DFT results

Formula  Symmetry  Case  Theory  Remark  Result  experiment
PbGe  #119  -  PBE  -  crystal density 8.863 g cm⁻³; average nearest-neighbor distance ⟨d$_{NN}$⟩ 2.972 Å; a 5.726 Å; length of lattice vector c 3.198 Å; mean distance between the germanium site and the 6 closest atoms 3.048 Å  -
CaMgAsBr  #25  -  PBE  -  formation energy -1.06 eV atom⁻¹  -
YInGaN3  I4mm  -  PBE0  doubtful: the step to a band edge, which was taken from another method's bands, may not hold here  calculated direct band gap 1.810 eV  -
AlB3P4  Imm2  -  PBE+D3(BJ)  -  cell volume per atom 16.8 Å3/atom  -
Zr$_{4}$Al$_{3}$C$_{6}$  #194  under uniaxial strain of -1.5% in the [0001] direction  LDA  -  electronic DOS in a window of about ±0.4 eV centered on the Fermi energy 0.095 states/eV per atom  -
simple cubic Sb  -  at 1 GPa  PBE  -  polycrystalline Poisson's ratio ν (Hill average) 0.332  Sb (R-3m) at ambient pressure: Poisson's ratio = 0.33 (293 K)
ordered Mg$_{0.5}$Zn$_{0.5}$O  #141  -  PBEsol+D3  -  cell volume per atom 9.4 Å3/atom  -
CaCd$_{2}$As$_{2}$  #164  (0001)-plane biaxial strain: -1.5%  PBE  -  wavenumber of the lowest-lying optical phonon at the Brillouin zone centre (negative if imaginary) 64.47 cm-1  -
CrTe$_{2}$  -  two-dimensional structure  PBEsol  -  work function Φ 4.87 eV  -
Ni4Bi3Sb  P-3m1  P-3m1 order with 25% unlike pairs  PBE  -  electronic DOS in a window of about ±0.4 eV centered on the Fermi energy 0.597 states/eV per atom  -
B2MnMo  I41md  -  PBE  -  formation energy -0.47 eV atom⁻¹  -
Sn2Si4CGe5  Cm  at 6 GPa  PET-MAD-S 1.6 (machine-learned potential)  -  cell volume per atom 20.0 Å3/atom  -
MnPdPt$_{2}$Ni$_{4}$  #25  -  PET-OMat-S (machine-learned potential)  -  formation energy -0.12 eV atom⁻¹  -
Mg$_{3}$NH$_{3}$  #221  -  PBEsol  -  calculated VBM–CBM gap 3.13 eV  -
ZrVMn  #74  under uniaxial strain of +1.5% in the [010] direction  PBE  -  electronic DOS in a window of about ±0.2 eV centered on the Fermi energy 0.859 states/eV per atom; E$_{strained}$ − E$_{unstrained}$ 1.531 meV atom⁻¹; axial stress under uniaxial loading (tensile positive) 2.211 GPa  -
γ-Si3N4  Fd-3m  +1% biaxial strain in the (001) plane, other dimensions held  PBEsol  -  calculated direct band gap 3.182 eV  unstrained Si3N4 (cubic spinel, Fd-3m): band gap = 4.8 eV (powder, soft X-ray absorption and emission spectroscopy)
Nb$_{3}$VO$_{8}$  #65  -3% strain along the [010] axis, no transverse cell relaxation  PBEsol  not the ground state  electronic DOS in a window of about ±0.4 eV centered on the Fermi energy 0.482 states/eV per atom; spin polarisation in the vicinity of the Fermi level 24.08 %; E$_{strained}$ − E$_{unstrained}$ 16.16 meV atom⁻¹; axial stress under uniaxial loading (tensile positive) -15.93 GPa  -
GeSi$_{5}$C$_{5}$Sn  #146  (0001)-plane biaxial strain: +1%  PBE  -  wavenumber of the lowest-lying optical phonon at the Brillouin zone centre (negative if imaginary) 138.2 cm-1; relative permittivity ε$_{r}$ (electronic contribution, averaged over directions) 9.489; isotropically averaged refractive index n(λ → ∞) 3.080; extraordinary minus ordinary refractive index 0.019  -
HfTiNbN$_{3}$  #107  -  PBE  -  cell volume per atom 10.9 Å3/atom  -
Mg3FeF8  Cmmm  +3.6% shear strain between [010] and [100]  PBEsol  -  average nearest-neighbor distance ⟨d$_{NN}$⟩ 1.994 Å; minimum first-shell coordination distance d$_{min}$ of F 1.980 Å; maximum first-shell bond length around fluorine 2.093 Å  -
FeCoNi$_{2}$  #25  -  r²SCAN  -  net magnetization 1.49 μB per atom  -
NaTiNBr  R3m  -  revPBE  -  net magnetization 0.25 μB per atom  -
ordered Hg$_{0.5}$Zn$_{0.5}$Se  #156  using the HgZnS$_{2}$ cell parameters  PBE0  -  calculated direct band gap 1.436 eV  -
WCr2B3  Cmcm  -  PBE+rVV10L  doubtful: it includes the strain energy of another functional's geometry  formation energy -0.47 eV atom⁻¹  -
L12 NbCo$_{3}$  #221  -  r²SCAN  -  elastic stiffness coefficient c$_{44}$ 175.9 GPa; polycrystalline Poisson's ratio ν (Hill average) 0.263; polycrystalline longitudinal elastic wave velocity v$_{l}$ 6.855 km s⁻¹; aggregate shear-wave velocity V$_{S}$ 3.889 km s⁻¹; Debye temperature derived from elastic moduli 567.5 K  -
TaNb3S7Te  Cm  -  r2SCAN+rVV10  doubtful: it includes the strain energy of another functional's geometry  formation energy -1.18 eV atom⁻¹  -
InAlN2  Pmn21  at 6 GPa  PBE  -  a 3.281 Å; unit-cell parameter b 5.845 Å; length of lattice vector c 5.258 Å; crystal density 5.593 g cm⁻³; average nearest-neighbor distance ⟨d$_{NN}$⟩ 1.940 Å; minimum first-shell coordination distance d$_{min}$ of In 2.118 Å  -
Y2PbTiO6  R32  -  PBEsol  -  a 5.820 Å; length of lattice vector c 14.91 Å; crystal density 6.022 g cm⁻³; average nearest-neighbor distance ⟨d$_{NN}$⟩ 2.030 Å  -
ordered InP$_{0.2}$As$_{0.8}$  #160  -  r²SCAN  -  a 4.291 Å; length of lattice vector c 52.55 Å; crystal density 5.378 g cm⁻³; average nearest-neighbor distance ⟨d$_{NN}$⟩ 2.617 Å  -
α-CsCl  #221  -  revPBE  -  cell volume per atom 37.8 Å3/atom  volume = 35.04 Å³/atom (diffraction)
Ni$_{3}$Se$_{2}$  #155  using the Ni$_{3}$S$_{2}$ cell parameters  PBEsol  -  average nearest-neighbor distance ⟨d$_{NN}$⟩ 2.220 Å; mean distance between the selenium site and the 6 closest atoms 2.274 Å  -
cubic CsO$_{4}$Cl  -  under uniaxial strain of +0.5% in the [110] direction  PBE  -  wavenumber of the lowest-lying optical phonon at the Brillouin zone centre (negative if imaginary) 17.16 cm-1; relative permittivity ε$_{r}$ (electronic contribution, averaged over directions) 2.088; isotropically averaged refractive index n(λ → ∞) 1.445  unstrained CsO4Cl (Pnma): refractive index = 1.48 (at 589 nm)